Computed values

compound & space group & case & method & remark & result & experimental value \\
\hline
Cd$_{6}$S$_{3}$SeTe$_{2}$ & #156 & - & r2SCAN & - & average volume per atom 29 A^3/atom & - \\
InGa3PSb3 & Amm2 & on the lattice of InGa3PAs3 & LDA & - & average DOS within approximately ±0.2 eV of the Fermi level 0.057 states/eV per atom & - \\
dizirconium silicide (Zr$_{2}$Si) & #140 & +0.8% biaxial strain in the (001) plane & r2SCAN & - & theoretical band-gap energy 0.0 eV & unstrained Zr2Si (tetragonal, I4/mcm): band gap 0 eV (metallic, no gap) \\
ZrMoW$_{2}$N$_{2}$ & #38 & - & MACE-MPA-0 (machine-learned potential) & - & average volume per atom 13 A^3/atom & - \\
Ti$_{2}$CN & #59 & - & r2SCAN+SOC & - & average DOS within approximately ±0.2 eV of the Fermi level 0.276 states/eV per atom & - \\
Ga2SeS3 & P1 & - & MS0 & doubtful: it includes the strain energy of another functional's geometry & mixing enthalpy with respect to P1 GaSe$_{2}$ and P1 GaS$_{2}$ -11.89 meV per atom & - \\
CsKLiBi & #160 & - & r2SCAN+rVV10 & - & conduction-band effective mass 0.10 m0 & - \\
Sc$_{4}$InAlN$_{6}$ & #38 & - & PET-OMat-S (machine-learned potential) & - & heat of formation -1.4 eV/atom & - \\
MoWAl & #107 & - & rev-vdW-DF2 & - & theoretical band-gap energy 0.0 eV & - \\
WCuAl$_{2}$ & #139 & - & PBEsol & - & elastic-constant Debye temperature T$_{D}$ 375.9 K & - \\
TlSe-type In$_{0.5}$Ga$_{0.5}$Te & - & at 1 GPa & PBEsol & doubtful & lowest zone-center optical phonon frequency (negative if imaginary) -49.87 1/cm & - \\
manganese thiochromite (MnCr$_{2}$S$_{4}$) & #2 & on the lattice of MnCr2Se4 & LDA & - & net spin moment 0.0 μ_B/atom & unstrained MnCr2S4 (Fd-3m): saturation moment per atom 0.1857 μB (powder, 4.2 K, magnetisation) \\
LaRhSi & #129 & - & SevenNet-0 (machine-learned potential) & - & average volume per atom 21 A^3/atom & - \\
Zr$_{3}$AuAl$_{3}$Si$_{2}$ & #189 & - & HSE06 & without LO-TO splitting & top zone-centre optical mode 352 1/cm & - \\
Ca2Ru4Ge2AsP & Amm2 & - & LDA & - & heat of formation -0.7 eV/atom & - \\
YZrBi & #139 & - & PET-OMAD-S (machine-learned potential) & without LO-TO splitting & top zone-centre optical mode 190 1/cm & - \\
V$_{3}$C$_{2}$N & #71 & +1.5% biaxial strain in the (001) plane, other dimensions held & GFN1-xTB (tight binding) & without LO-TO splitting & top zone-centre optical mode 494 1/cm & - \\
ordered Mg$_{0.5}$Zn$_{0.5}$O & #187 & +2.4% uniaxial strain along [1-100] & r2SCAN & - & average volume per atom 11 A^3/atom & - \\
tetragonal Zr$_{2}$Fe & - & - & r2SCAN & - & cell parameter a 6.227 angstrom; cell parameter along the c axis 5.748 angstrom; density 7.101 g/cm³; nearest-neighbor distance averaged over all atoms 2.698 angstrom; avg. distance from Fe to its 10 NNs 2.733 angstrom & a = 6.385, c = 5.596 Å (diffraction) \\
L12 TiCo$_{3}$ & #221 & -0.75% biaxial strain in the (001) plane & AM05+SOC & - & net spin moment 0.7 μ_B/atom & - \\
nitrogen (N) & #71 & at 6 GPa & PBEsol on HSE06 bands + spin-orbit coupling & - & electron mobility averaged over all directions at 300 K 77.09 cm2/V·s & - \\
ZrGa$_{2}$ & #191 & +3% shear strain between [0001] and [11-20] & r2SCAN & without LO-TO splitting & top zone-centre optical mode 299 1/cm & - \\
Zn$_{2}$GeSiAs$_{4}$ & #82 & - & r2SCAN+D3(BJ) & - & theoretical band-gap energy 1.0 eV & - \\
MnScAlS$_{2}$Se$_{2}$ & #1 & - & r2SCAN & - & heat of formation -1.4 eV/atom & - \\